First-principles data

Compound  Symmetry  Case  lab value  Functional  Remark  Calculated band gap Eg [eV]
HfO₈Sn₃  Pmmm, No. 47  -  -  PBE0  -  4.15
CdNaP  F4̄3m, No. 216  -  -  r²SCAN  -  0.55
CdHg4Se3Te2  Imm2  +0.8% biaxial strain in the (001) plane  -  PBEsol  -  0.00
Al₂CoPt  Pmc2₁, No. 26  -  -  optPBE-vdW  -  0.00
Na₂SSe₃SiSr  Cm, No. 8  -  -  HSE06  -  3.21
Zn2Hg2Se2STe  Pm  -  -  HSE06  -  0.70
Au2Ge2BiSb  Pm  -  -  TM  -  0.00
BCNa  P6₃/mmc, No. 194  -1.5% biaxial strain in the (0001) plane  -  HSE06  -  1.67
B₂GaOS₅Sr  P1, No. 1  -  -  PBEsol  -  0.00
Hg₃SeTe₂  I4̄m2, No. 119  -0.75% uniaxial strain along [100]  -  HSE06  -  0.00
Au₂Ca₂PSb  P3m1, No. 156  -  -  HSE06  -  0.00
Ga₃InN₄  Amm2, No. 38  -2% biaxial strain in the (001) plane  In0.25Ga0.75N (alloy, wurtzite, P63mc): band gap = 2.71 eV (film, spectroscopic ellipsometry)  PBEsol  -  0.79
O₆Sn₂Zr  P3̄1m, No. 162  on the lattice of ZrGe2O6  -  HSE06  -  6.69
SSbTe  C2/m, No. 12  on the lattice of BiTeS  -  LDA  -  0.00
BaMoF6  R-3m  -  -  PBEsol+U+SOC  doubtful: so small a gap may close between the k-points  0.05
FeNiSb  P6̄2m, No. 189  -  -  HSE06  not the ground state  0.00